Q: What does HSE06 give for cubic SrMnO3?
A: The computed Eg^dir is 1.98 eV, the computed Eg (with SOC) is 1.97 eV, the D_calc is 5.86 g/cm^3 and the signed distance to the hull of all other phases (positive above) is 48 meV/atom.
When SrMnO3 (4H hexagonal perovskite, P63/mmc) is measured, the band gap is 2.5 eV (film, UV-Vis transmission).

Q: What does HSE06 give for Tl2PdSe2 (space group Cmc21)?
A: The computed Eg^dir is 1.06 eV.